First-principles data

SiGe(010) surface (space group Fmmm, No. 69), 14.3 Å slab, dangling bonds saturated with H by r2SCAN+SOC => valence band maximum below the vacuum level 4.39 eV
Ta2WCo9 (space group P4/mmm, No. 123), neutral tungsten vacancy defect, 48-atom supercell, referenced to the pure elements by r2SCAN+rVV10 (remark: doubtful: it includes the strain energy of another functional's geometry) => defect formation enthalpy ΔHf 3.67 eV
triiron aluminide (space group P6_3/mmc, No. 194) by HSE06 (remark: doubtful: it includes the strain energy of another functional's geometry) => formation energy per atom -0.11 eV per atom; vs expt.: Fe3Al (Fm-3m): formation enthalpy = -78 kJ/mol (assessed experimental data)
HfZrTa2Si2(100) surface (space group I4mm, No. 107), 7.6-Å-thick slab by BEEF-vdW => electronic density of states near the Fermi level (within about 0.2 eV) 1.012 states/eV per atom